DFT results

compound  space group  system  theory  result  lab value
B2 WMo  Pm-3m  -  PBEsol  cell length a 3.140 Å; theoretical density 15.01 g/cc; average nearest-neighbour interatomic distance 2.719 Å  -
ScInN<sub>2</sub>  R3m  -1.6% isotropic strain within the (0001) plane  PBEsol  cell length a 3.431 Å; unit-cell parameter c 17.09 Å; theoretical density 5.368 g/cc; average nearest-neighbour interatomic distance 2.093 Å; minimum first-shell distance around N 2.075 Å; maximum first-shell bond length around nitrogen 2.164 Å  -
Au<sub>5</sub>Sn  R32  -  PBEsol  cell length a 5.093 Å; unit-cell parameter c 14.32 Å; theoretical density 17.09 g/cc; average nearest-neighbour interatomic distance 2.898 Å  a = 5.092, c = 14.333 Å (diffraction), density 17.08 g/cm³ (ζ', hcp)
galena (PbS)  Fm-3m  +3% isotropic strain within the (111) plane  r2SCAN  cell length a 6.034 Å; theoretical density 7.252 g/cc; average nearest-neighbour interatomic distance 3.017 Å; minimum first-shell distance around S 3.017 Å; maximum first-shell bond length around sulfur 3.017 Å; ε<sub>zz</sub> (z normal to the (111) plane) -3.151 %  unstrained PbS (Fm-3m): density 7.5 g/cm³ (300 K); unstrained PbS (galena, Fm-3m): a = 5.936 Å
wurtzite BP  -  at 16 GPa  PBEsol  cell length a 3.094 Å; unit-cell parameter c 5.139 Å; theoretical density 3.258 g/cc; average nearest-neighbour interatomic distance 1.901 Å; minimum first-shell distance around B 1.901 Å; maximum first-shell bond length around boron 1.919 Å  BP (cubic, F-43m) at ambient pressure: density 2.97 g/cm³ (theoretical density)
GeSiC<sub>2</sub>  P-4m2  -  PBEsol  cell length a 3.156 Å; unit-cell parameter c 4.454 Å; theoretical density 4.668 g/cc; average nearest-neighbour interatomic distance 1.915 Å  -
layered LiCoO2  R-3m  +1.5% biaxial strain in the (0001) plane  PBEsol  cell length a 2.857 Å; unit-cell parameter c 13.66 Å; theoretical density 5.047 g/cc; average nearest-neighbour interatomic distance 1.964 Å; minimum first-shell distance around Co 1.919 Å; maximum first-shell bond length around cobalt 1.919 Å  unstrained LiCoO2 (R-3m): a = 2.815, c = 14.05 Å; unstrained LiCoO2 (layered rhombohedral, R-3m): density 5.05 g/cm³
NiAs-type NiSb  -  uniaxially strained by +1.5% along [0001]  PBEsol  cell length a 3.898 Å; unit-cell parameter c 5.148 Å; theoretical density 8.846 g/cc; average nearest-neighbour interatomic distance 2.583 Å; minimum first-shell distance around Sb 2.593 Å; maximum first-shell bond length around antimony 2.593 Å  unstrained NiSb (P63/mmc): a = 3.94, c = 5.14 Å (diffraction); unstrained NiSb (breithauptite, P63/mmc): density 8.74 g/cm³ (X-ray density)
SrZn<sub>2</sub>Sb<sub>2</sub>  P-3m1  -  r2SCAN  cell length a 4.507 Å; unit-cell parameter c 7.736 Å; theoretical density 5.635 g/cc; average nearest-neighbour interatomic distance 2.832 Å; minimum first-shell distance around Sr 3.346 Å; maximum first-shell bond length around strontium 3.346 Å  a = 4.503, c = 7.721 Å (polycrystal)
GaBNAs  P-6m2  -1% isotropic strain within the (0001) plane  PBE+D3(BJ)  cell length a 3.261 Å; unit-cell parameter c 6.685 Å; theoretical density 4.572 g/cc; average nearest-neighbour interatomic distance 1.882 Å; minimum first-shell distance around N 1.882 Å; maximum first-shell bond length around nitrogen 1.882 Å  -
AlBPSb  P3m1  at 6 GPa  PBEsol  cell length a 3.676 Å; unit-cell parameter c 6.234 Å; theoretical density 4.336 g/cc; average nearest-neighbour interatomic distance 2.118 Å; minimum first-shell distance around P 1.957 Å; maximum first-shell bond length around phosphorus 1.957 Å  -
TiTaAl2  I4/mmm  -  PBEsol  cell length a 3.958 Å; unit-cell parameter c 8.154 Å; theoretical density 7.351 g/cc; average nearest-neighbour interatomic distance 2.799 Å  -